{"formula": "tetragonal CrCo7", "sg": "P4/mmm, #123", "xc": "MEAM (force field)", "V/N [Å³ per atom]": 11.1}
{"formula": "cubic Cs6TeSO8F2", "sg": "F-43m, #216", "case": "+1.5% biaxial strain in the (111) plane", "xc": "r2SCAN", "calculated band gap [eV]": 2.88}
{"formula": "LiBa4Ta3O12", "sg": "Im-3m", "xc": "SevenNet-0 (machine-learned potential)", "longitudinal wave velocity of the polycrystalline aggregate [km s⁻¹]": 5.570, "transverse sound velocity v_t of the polycrystalline aggregate [km s⁻¹]": 3.235, "Θ_D (elastic) [K]": 439.9}
{"formula": "Ba2SrIn3Ge3H3", "sg": "R3", "xc": "MACE-MPA-0 (machine-learned potential)", "bulk elastic modulus [GPa]": 37}
{"formula": "tetragonal AuGaGeSe4", "sg": "I-4, #82", "xc": "vdW-DF-C09", "remark": "without LO-TO splitting", "maximum zone-center phonon frequency (no LO-TO splitting) [cm-1]": 259}
{"formula": "monoclinic Ni3As2SnP5", "sg": "P21/m, #11", "xc": "PBE", "V/N [Å³ per atom]": 17.3}
{"formula": "V2Al", "sg": "Cmcm", "xc": "LDA", "N(E) within ~0.2 eV of E_F [states/eV per atom]": 0.898}
{"formula": "monoclinic C29H23OP", "sg": "Cc, #9", "case": "at 1 GPa", "experiment": "C29H23OP (Cc) at ambient pressure: volume = 10.57 Å³/atom (273 K, diffraction)", "xc": "LDA", "V/N [Å³ per atom]": 8.9}
{"formula": "In2AlGaSe4", "sg": "P1", "case": "+1.6% biaxial strain in the (010) plane", "xc": "TM", "harmonic mean of the directional hole effective masses [m_0]": 0.321}
{"formula": "Pb2BeZnSe4", "sg": "Pmmm", "xc": "r2SCAN", "V/N [Å³ per atom]": 24.2}
{"formula": "tetragonal FeZrF6", "sg": "P4/mmm, #123", "case": "P4/mmm order with 67% unlike pairs", "xc": "PBEsol+DMFT", "maximum long-time d-shell magnetic moment in the paramagnetic phase [μ_B]": 3.920, "largest instantaneous d-shell magnetic moment [μ_B]": 3.931}
{"formula": "tetragonal Pt3AuPd2Cu6", "sg": "I4mm, #107", "case": "+1.5% biaxial strain in the (100) plane", "xc": "EAM (force field)", "V/N [Å³ per atom]": 13.3}
{"formula": "trigonal Cr4Co2CAs", "sg": "P-3m1, #164", "xc": "HISS", "N(E) within ~0.2 eV of E_F [states/eV per atom]": 0.561}
{"formula": "AlTa2Nb4", "sg": "C2/m", "xc": "PET-OMat-S (machine-learned potential)", "remark": "without LO-TO splitting", "maximum zone-center phonon frequency (no LO-TO splitting) [cm-1]": 282}
{"formula": "monoclinic MgZn3O4", "sg": "Cm, #8", "xc": "r2SCAN", "V/N [Å³ per atom]": 11.9}
{"formula": "trigonal AlBNAs", "sg": "P3m1, #156", "case": "on the lattice of AlBNP", "xc": "optB86b-vdW", "N(E) within ~0.4 eV of E_F [states/eV per atom]": 0.203}